* InAlPAs [#160]: PBEsol lattice constant a 4.087 Å, lattice constant c 19.96 Å
* AlB2-type ZrB2 [P6/mmm]: PBE volume 10.3 Å³/atom [experimental value: volume 10.18 Å³/atom (diffraction)]
* TaWMoS6 [Cm], sheet, 1 layer: r²SCAN+rVV10 work function 5.92 eV
* MgZn2O3 (0 1 0) surface [#44], 4.9 Å film: r²SCAN electron affinity 3.67 eV
* rock-salt TiN [Fm-3m], (110) surface, 5.9 Å film: PBE work function 3.27 eV [experimental value: TiN (Fm-3m): work function 4.7 eV]
* TaNbP4 [Cm]: HSE06 (remark: doubtful: the step to a band edge, which was taken from another method's bands, may not hold here) calculated band gap 0.00 eV
* WTiO4 (0 0 1) surface [#14], 5.0 Å film: r²SCAN electron affinity 4.43 eV
* ZrTaB2 [R-3m], (10-10) surface, 4.8 Å film: PBE mean distance to the nearest neighbour 2.095 Å, distance between the film's outermost nuclei 4.239 Å, shortest distance between two atoms 1.777 Å